Calculated properties

crystal	symmetry	system	expt.	method	result
RbUO3Br	P21/m	-	-	DD-RSH-CAM with spin-orbit coupling	theoretical band gap 5.28 eV
Li2MgAg	F-43m	-	-	r²SCAN	net magnetic moment 0.00 μB/atom
O7 Si1 V2	Pa-3, cubic	-	-	HSE06	theoretical band gap 3.92 eV
strontium iron oxide Sr4FeO6	C2/c, monoclinic	-	-	r²SCAN	largest atomic moment 3.11 μB; magnetisation 0.00 T; lead of parallel spins over the best other order -2 meV per magnetic atom
Sr3Zr2O7	Ccce	-	-	HSE06	theoretical least direct gap 5.48 eV
AcTe2S	Cmcm	(010) surface	-	r²SCAN	surface energy 0.05 J/m2
bismuth niobium oxide BiNbO4	Pbcn, orthorhombic	-	-	r²SCAN	depth of the self-trapped hole's level 0.89 eV; hole self-trapping energy 0.13 eV
BaNb2O6	Fm-3m	-	BaNb2O6 (C2221): band gap 3.84 eV (powder, diffuse reflectance)	HSE06	theoretical band gap 2.75 eV
Sr-Mg-Al compound SrMg8Al4	I4/mmm, tetragonal	(310) surface	-	r²SCAN	work function 3.73 eV
C1 O2	P42/mnm, tetragonal	-	-	DD-RSH-CAM	theoretical band gap 12.23 eV
hafnium niobium oxide Hf3NbO	Pm-3m, cubic	-	-	r²SCAN	volume 17.5 Å³/atom
Fe1 Ga8 O28 Si7	P1, triclinic	-	-	HSE06	theoretical band gap 2.47 eV
Mn3 O12 P3 Sr1	Imma, orthorhombic	-	-	r2SCAN+U	density 3.75 g/cm³; energy above competing phases -13 meV/atom
palladium germanide Pd13Ge2	P-1, triclinic	-	-	r²SCAN	elongation of the equilibrium shape 1.02; flatness of the equilibrium shape 1.01; share of the equilibrium shape on its main form of face 15 %; mean surface energy of the equilibrium shape 1.45 J/m²; formation energy of a 5 nm particle -0.044 eV per atom; sphericity of the equilibrium shape 0.94
K2MgSnS4	C2	no spin	-	r2SCAN+rVV10	volume 27.2 Å³/atom
CaPdBi	Pnma	-	-	r2SCAN+rVV10	theoretical band gap 0.00 eV